## orthorhombic Si2 Ta1 Ti1 in Cmmm
PBEsol results
ΔEf: -0.45 eV per atom

## monoclinic Pt1 Se2 Ta1 Te2 in Pm
PBE results
remark: doubtful: it includes the strain energy of another functional's geometry
ΔEf: -0.35 eV per atom

## cubic ordered Ge0.5Sn2.5N4 in F-43m
PBE results
remark: doubtful: it includes the strain energy of another functional's geometry
ΔEf: 0.37 eV per atom

## BiAl3O6 in R3
LAK results
remark: doubtful: it includes the strain energy of another functional's geometry
ΔEf: -2.66 eV per atom

## tetragonal Ag1 O6 Ti2 Y1 in I-42m
MS2 results
remark: doubtful: it includes the strain energy of another functional's geometry
ΔEf: -2.85 eV per atom

## Bi2O3 in Fd-3m
r2SCAN+D3(BJ) results
ΔEf: -1.31 eV per atom
experiment: Bi2O3 (P21/c): formation enthalpy = -573.9 kJ/mol

## TiVGe2 in Pmm2
r2SCAN results
ΔEf: -0.28 eV per atom

## orthorhombic Co1 Pd1 in Cmmm
SevenNet-l3i5 (machine-learned potential) results
ΔEf: 0.05 eV per atom

## rhombohedral ordered Hg0.5Zn0.5S in R-3m
LDA results
ΔEf: -0.39 eV per atom

## Li2CuO2 in C2/c
SevenNet-0 (machine-learned potential) results
ΔEf: -1.27 eV per atom
experiment: Li2CuO2 (Immm): formation enthalpy = -778.2 kJ/mol (powder, 298 K, oxide melt drop solution calorimetry)

## orthorhombic Hf3 N8 Si3 in Imm2
PET-OMat-S+D3(BJ) (machine-learned potential) results
ΔEf: -1.23 eV per atom

## FePtPdNi in Pmmm
LAK results
remark: doubtful: it includes the strain energy of another functional's geometry
ΔEf: -0.18 eV per atom

## monoclinic F2 Na2 O5 V2 in C2/c
PBE+U results
ΔEf: -2.53 eV per atom

## rhombohedral Li1 Mn6 O8 Tb1 in R3
PBE+U results
ΔEf: -2.11 eV per atom

## tetragonal Cr1 O9 W2 in P4/mmm
MS2 results
remark: doubtful: it includes the strain energy of another functional's geometry
ΔEf: -1.79 eV per atom

## Au3In in Pm-3m
r2SCAN results
remark: doubtful: it includes the strain energy of another functional's geometry
ΔEf: -0.11 eV per atom